First-principles data

Formula  Space group  System  Theory  Remark  Result  observed
FeOI  P2/c  -  BEEF-vdW  -  largest on-site spin moment 3.650 Bohr magnetons  -
Sr2UNiO6  Fm-3m  -  HSE06  -  largest on-site spin moment 1.692 Bohr magnetons  -
Sc2MnVO6  R3  -  PBEsol  -  largest on-site spin moment 3.727 Bohr magnetons  -
RbCrSe2  R-3m  spins up-up-down-down  HSEsol  -  largest on-site spin moment 3.104 Bohr magnetons  -
K2BaIrO4  I-4m2  +2% biaxial strain in the (001) plane  SCAN  -  largest on-site spin moment 1.655 Bohr magnetons  -
NaAc2RuSe6  Fm-3m  -  LDA  not the ground state  largest on-site spin moment 0.669 Bohr magnetons  -
Ba2GdSbO6  Fm-3m  -  HSE06  -  largest on-site spin moment 6.831 Bohr magnetons  -
NiC2N2SeS  Cm  spins up-up-down  LDA  -  largest on-site spin moment 1.148 Bohr magnetons  -
Cd3MnS3Se  Amm2  -  r²SCANh  -  largest on-site spin moment 4.453 Bohr magnetons; median ħω of optical transitions 6.702 eV  -
USb2  Pa-3  -  PBEsol  -  largest on-site spin moment 1.991 Bohr magnetons; E − E(Pnma) 547.9 meV atom⁻¹  USb2 (P4/nmm): ordered moment 1.9 μB (for U, at a low temperature, by neutron diffraction, on a single crystal)
UNCl  P4/nmm  -  r2SCAN  -  largest on-site spin moment 1.979 Bohr magnetons  -
AmO2  I41/amd  -  AM05+U  -  largest on-site spin moment 5.405 Bohr magnetons  -
VTe  Cmcm  on the lattice of VSe  HSE06  -  largest on-site spin moment 2.366 Bohr magnetons  -
CaRuPb2O6  R-3  R-3 order with 57% unlike pairs  HISS  -  largest on-site spin moment 1.753 Bohr magnetons  -
Ba2OsBiO6  R-3  -  LAK  doubtful: the run may have ended in a false, metastable or unconverged electronic or spin state  largest on-site spin moment 0.000 Bohr magnetons  -
KYFeCl6  P312  -  PBEsol+SOC  -  largest on-site spin moment 3.483 Bohr magnetons; maximum magnitude of the site-projected orbital moment 0.381 Bohr magnetons  -
β-oxygen (O)  -  at 1.5 GPa  TASK  -  largest on-site spin moment 0.670 Bohr magnetons  -
Rb4MoS4  P-43m  -  WC  -  largest on-site spin moment 1.422 Bohr magnetons  -
C4H12Br4FeP  F-43m  at 2 GPa  r2SCAN  -  largest on-site spin moment 3.814 Bohr magnetons  -
CrBr2  C2/m  -  EV93  -  largest on-site spin moment 3.712 Bohr magnetons  -
ScBi2FeO6  R-3  -  vdW-DF-C09  -  largest on-site spin moment 3.893 Bohr magnetons  -
Ag2FeGeSe4  Pmn21  -  MGGAC  not the ground state  largest on-site spin moment 3.427 Bohr magnetons  -
Co4CuIn  F-43m  spins parallel  HSE06  -  largest on-site spin moment 1.874 Bohr magnetons  -
C16H24Br4CuN2  C2  on the lattice of C16H24Cl4CuN2  LDA  -  largest on-site spin moment 0.408 Bohr magnetons  -
C10H12Br2CuN4O2  P-1  -  optB86b-vdW  -  largest on-site spin moment 0.461 Bohr magnetons  -
RaCrS2  P4/nmm  -  HSE06  -  largest on-site spin moment 3.443 Bohr magnetons  -
FeTi2S4  Fd-3m  at 4 GPa  WC  -  largest on-site spin moment 2.255 Bohr magnetons  -
Cs2NpI6  Fm-3m  -  HSE06  -  largest on-site spin moment 3.230 Bohr magnetons  -
TiNbF6  Fm-3m  -  r²SCAN+SOC  doubtful  largest on-site spin moment 1.111 Bohr magnetons; maximum magnitude of the site-projected orbital moment 0.161 Bohr magnetons  -
NaPrRuH6  P42/mmc  -  HSE06  -  largest on-site spin moment 1.901 Bohr magnetons  -
CrSeBr  C2/m  spins up-up-down  HSE06  -  largest on-site spin moment 3.197 Bohr magnetons; relative energy (ferromagnetic start = 0) 75.76 meV per Cr atom  -
Cd4Mn6TeS3Se6  Pm  spins ferromagnetic  PBEsol  -  largest on-site spin moment 4.111 Bohr magnetons  -